Simulation summary

compound	space group	experiment	functional	bulk modulus B0 [GPa]
vanadium aluminium carbide MAX phase	P6_3/mmc, hexagonal	bulk modulus 201 GPa (MAX phase)	DFT-HSE06	196
potassium lead chloride	P2_1/c, monoclinic	-	LAK	26
LiAlSi2O6	C2/c	bulk modulus 123.5 GPa (spodumene, single crystal, 298 K, adiabatic)	MS2	146
triiron silicide	Fm-3m, cubic	-	AM05	225
delafossite copper(I) chromite	-	bulk modulus 156 GPa (delafossite, rhombohedral, powder, high-pressure XRD)	PBEsol, Reuss's bound at 300 K, on the crystal relaxed again in that	136
dhcp lanthanum metal	P6_3/mmc, hexagonal	bulk modulus 26.6 GPa (298 K)	PBE0	25
spinel zinc thiochromite	-	bulk modulus 96 GPa (300 K, synchrotron powder XRD in a diamond anvil cell with helium)	OFR2	99
hcp Tb	P63/mmc	bulk modulus 39.9 GPa	revPBE	37